First-principles data

Calculations on Ru substituting for Ir in TiFe2Ir in F-43m (1 in 8) with PBEsol yield a density of states within about 0.4 eV of the Fermi energy of 0.540 states/eV per atom, a spin polarisation of the electronic states near the Fermi level of -9.02 %, a total magnetization of the cell of 39.09 μB and a highest spin magnetic moment among all atomic sites of 2.879 μB.
Calculations on a substitutional Sc impurity at the Y site (next to 2 Cu, 3 S and 1 Se) in CuY$_{4}$SeS$_{2}$ in P2/m, monoclinic (1 out of 16) with HSE06 yield a density of states within about 0.4 eV of the Fermi energy of 0.440 states/eV per atom.
Calculations on D019 Fe3Ga in P63/mmc with HSE06 yield a density of states within about 0.4 eV of the Fermi energy of 0.370 states/eV per atom, a spin polarisation of the electronic states near the Fermi level of -36.89 % and a highest spin magnetic moment among all atomic sites of 2.990 μB. In the lab, Fe3Ga (Fm-3m) shows an ordered moment of 1.7 μB (for Fe).
Calculations on a substitutional Ga impurity at the Ge site in CuZrGe in I4/mmm, tetragonal (x_Ga = 25%) with r²SCAN+SOC yield a density of states within about 0.4 eV of the Fermi energy of 0.421 states/eV per atom.